PtNi3 [I4/mmm]
functional: r²SCAN
cell parameter a: 3.627 Å
cell parameter along the c axis: 14.44 Å
calculated density: 12.98 g/cm³
⟨dNN⟩: 2.557 Å

ordered Mo0.5W0.5Si2 [P4/nmm], +1% biaxial strain in the (001) plane
functional: r²SCAN
cell parameter a: 3.241 Å
cell parameter along the c axis: 15.57 Å
calculated density: 7.961 g/cm³
⟨dNN⟩: 2.579 Å
shortest bond length from Mo to its first coordination sphere: 2.606 Å
longest Mo–neighbour distance in the first coordination sphere: 2.626 Å

C6H4ClNO2 [P1], at 2 GPa
functional: r2SCAN+D3(BJ)
cell parameter a: 3.463 Å
cell length b: 6.657 Å
cell parameter along the c axis: 6.779 Å
calculated density: 1.915 g/cm³
⟨dNN⟩: 1.205 Å
shortest bond length from H to its first coordination sphere: 1.065 Å
measured: C6H4ClNO2 (P1): a = 3.678, b = 6.937, c = 7.037 Å (single crystal, 90 K, single-crystal X-ray diffraction, on the paper's own axes)

LiMgIr4Sn4 [Pmm2], +1.5% biaxial strain in the (001) plane
functional: r²SCAN
cell parameter a: 4.400 Å
cell length b: 4.487 Å
cell parameter along the c axis: 9.487 Å
calculated density: 11.30 g/cm³
⟨dNN⟩: 2.684 Å
shortest bond length from Mg to its first coordination sphere: 2.757 Å

MnGeO2 [Cmc21], -1% biaxial strain in the (010) plane
functional: r2SCAN+rVV10
cell parameter a: 3.006 Å
cell length b: 14.95 Å
cell parameter along the c axis: 4.661 Å
calculated density: 5.061 g/cm³
⟨dNN⟩: 1.924 Å
shortest bond length from Ge to its first coordination sphere: 1.892 Å

Ag7Al3 [C2/m]
functional: r²SCAN
cell parameter a: 14.55 Å
cell length b: 4.084 Å
cell parameter along the c axis: 5.695 Å
calculated density: 8.404 g/cm³
⟨dNN⟩: 2.788 Å
∠(a, c) of the conventional cell: 102.4 degrees

Lu3AlO6 [Cmc21], +2.4% biaxial strain in the (100) plane
functional: HSE
cell parameter a: 8.584 Å
cell length b: 11.13 Å
cell parameter along the c axis: 5.413 Å
calculated density: 8.318 g/cm³
⟨dNN⟩: 1.988 Å
shortest bond length from Lu to its first coordination sphere: 2.177 Å

FeBi2PbO6 [R3]
functional: GGA-PBEsol
cell parameter a: 5.724 Å
cell parameter along the c axis: 29.74 Å
calculated density: 9.174 g/cm³
⟨dNN⟩: 2.037 Å

rutile MgF2 [P42/mnm], +3% biaxial strain in the (110) plane
functional: r²SCAN
cell parameter a: 4.667 Å
cell parameter along the c axis: 3.138 Å
calculated density: 3.030 g/cm³
⟨dNN⟩: 2.003 Å
shortest bond length from F to its first coordination sphere: 1.969 Å
longest F–neighbour distance in the first coordination sphere: 2.049 Å
measured: unstrained MgF2 (P42/mnm): density = 3.18 g/cm³ (Irtran-1); unstrained MgF2 (rutile, P42/mnm): a = 4.64, c = 3.06 Å

Cs2SiF6 [Fm-3m], +2% biaxial strain in the (111) plane
functional: HSE
cell parameter a: 9.072 Å
calculated density: 3.633 g/cm³
⟨dNN⟩: 2.033 Å
shortest bond length from Si to its first coordination sphere: 1.698 Å
longest Si–neighbour distance in the first coordination sphere: 1.698 Å
strain perpendicular to the (111) plane: -1.937 %
measured: unstrained Cs2SiF6 (K2PtCl6 type (J1_1), Fm-3m): a = 8.89 Å

Ag5Si [Amm2], +1% uniaxial strain along [100]
functional: r²SCAN
cell parameter a: 4.731 Å
cell length b: 2.856 Å
cell parameter along the c axis: 15.07 Å
calculated density: 9.256 g/cm³
⟨dNN⟩: 2.850 Å
shortest bond length from Si to its first coordination sphere: 2.848 Å

ordered Hf0.2Ti0.8N [Immm], -0.5% uniaxial strain along [010]
functional: r²SCAN
cell parameter a: 3.048 Å
cell length b: 4.286 Å
cell parameter along the c axis: 15.24 Å
calculated density: 7.339 g/cm³
⟨dNN⟩: 2.127 Å
shortest bond length from Ti to its first coordination sphere: 2.112 Å

Y4IrTe3 [Cmmm], Cmmm order
functional: r²SCAN
cell parameter a: 8.844 Å
cell length b: 12.31 Å
cell parameter along the c axis: 4.219 Å
calculated density: 6.729 g/cm³
⟨dNN⟩: 2.930 Å

LaLi3Al2 [P6/mmm], -0.5% uniaxial strain along [11-20]
functional: r²SCAN
cell parameter a: 5.796 Å
cell parameter along the c axis: 4.721 Å
calculated density: 2.668 g/cm³
⟨dNN⟩: 2.886 Å
shortest bond length from Al to its first coordination sphere: 2.822 Å
longest Al–neighbour distance in the first coordination sphere: 3.705 Å

BaBi2O4 [R-3m]
functional: HSE06+D3
cell parameter a: 4.010 Å
cell parameter along the c axis: 30.99 Å
calculated density: 7.148 g/cm³
⟨dNN⟩: 2.188 Å

Pt7Cu [Fm-3m], at 5 GPa
functional: r²SCAN
cell parameter a: 7.765 Å
calculated density: 20.27 g/cm³
⟨dNN⟩: 2.745 Å
shortest bond length from Cu to its first coordination sphere: 2.745 Å
longest Cu–neighbour distance in the first coordination sphere: 2.745 Å
volume change: -1.804 %
measured: Pt7Cu (kitagohaite, Ca7Ge type, Fm-3m) at ambient pressure: a = 7.789 Å (powder XRD), density = 19.958 g/cm³ (calculated from X-ray cell)